Computed values

PtAu5 (space group C2/m) by WC => calculated band gap 0.0 eV
S (space group P4/mmm) by GGA-PBE => calculated band gap 0.0 eV [observed: S (native sulfur, Fddd): band gap = 2.6 eV (approximate)]
LuTaS2Se2 (space group Pm, monoclinic) by r2SCAN+rVV10 (remark: doubtful: so small a gap may close between the k-points) => calculated band gap 0.0 eV
cubic ZnS by GW (G₀W₀@PBE) => calculated band gap 3.2 eV [observed: band gap = 3.68 eV (zinc blende, direct, bulk)]
cesium mercury oxide (Cs2HgO2) (space group I4/mmm, tetragonal), (110) face, 6.4 Å thick film by HSE06@PBE => calculated band gap 3.5 eV
Sb2Te3 (space group C2/m, monoclinic) by r2SCAN0 => calculated band gap 1.1 eV [observed: Sb2Te3 (R-3m): band gap = 0.28 eV]
barium zirconium tin oxide (Ba2ZrSnO6) (space group P4/mmm, tetragonal) by HSE06@PBE => calculated band gap 4.0 eV [observed: BaZr0.5Sn0.5O3 (alloy, Pm-3m): band gap = 4.2 eV (UV-vis diffuse reflectance at room temperature)]
Pb3CdSeTe3 (space group Amm2, orthorhombic) by GGA-PBEsol => calculated band gap 0.3 eV
Hf2ZrW3N6 (space group P-6) by GGA-PBEsol => calculated band gap 0.0 eV
BaCaF2Cl2 (space group Imma, orthorhombic) by PBE0@PBE => calculated band gap 7.7 eV
thallium gallium telluride (TlGaTe2) (space group I4/mcm, tetragonal), (101) face, 10.5 Å thick film by HSE06@PBE => calculated band gap 0.9 eV [observed: bulk TlGaTe2 (I4/mcm): band gap = 0.84 eV (thermal gap from electrical transport)]
tin arsenide (SnAs) (space group I4/mmm, tetragonal) by PBEsol+D3 => calculated band gap 0.0 eV